Cu1 La1 Si1 [P63/mmc, No. 194]; PBEsol; heat of formation: -0.62 eV atom⁻¹
Ge1 Mg1 Na1 [P4/nmm, No. 129]; PBEsol; heat of formation: -0.12 eV atom⁻¹
magnesium germanium phosphide (MgGeP2) [R-3m, No. 166]; SevenNet-0 (machine-learned potential); heat of formation: -0.25 eV atom⁻¹
Ta2NbRu3 [P4/mmm]; PBEsol; heat of formation: -0.27 eV atom⁻¹
C2 N1 Ta1 Ti2 [P-3m1, No. 164]; PBEsol; heat of formation: -1.21 eV atom⁻¹
L12 Pt3Sn; r²SCAN; heat of formation: -0.39 eV atom⁻¹ [experiment: formation enthalpy = -200 kJ/mol (give or take 0.022, at 298 K, by direct calorimetry)]
Ca1 O4 Zn3 [P-43m, No. 215]; PBE+D3(BJ); heat of formation: -1.93 eV atom⁻¹
Nb1 W1 [Pm-3m, No. 221]; PET-OMat-S (machine-learned potential); heat of formation: -0.01 eV atom⁻¹
Ag1 Ga1 Pt1 Ru1 [F-43m, No. 216]; PET-OMAD-S (machine-learned potential); heat of formation: 0.00 eV atom⁻¹
C3 Si2 Ta1 [I-4m2, No. 119]; rSCAN (remark: doubtful: it includes the strain energy of another functional's geometry); heat of formation: 0.00 eV atom⁻¹
Be1 S1 Te1 Zn1 [R3m, No. 160]; PET-OMat-S (machine-learned potential); heat of formation: -0.47 eV atom⁻¹
Al1 Ga1 N3 Sc1 [I4mm, No. 107]; PET-MAD-S 1.6 (machine-learned potential); heat of formation: -1.23 eV atom⁻¹
Co1 V3 [Pm-3n, No. 223]; PBEsol; heat of formation: -0.23 eV atom⁻¹
HfTiCN [P4/mmm]; r²SCAN; heat of formation: -1.53 eV atom⁻¹
ordered K0.25Li0.75I [Pm-3m, No. 221]; PBEsol; heat of formation: -1.34 eV atom⁻¹
calcite-type sodium nitrate; PBE; heat of formation: -0.95 eV atom⁻¹ [experiment: formation enthalpy = -467.9 kJ/mol (298 K)]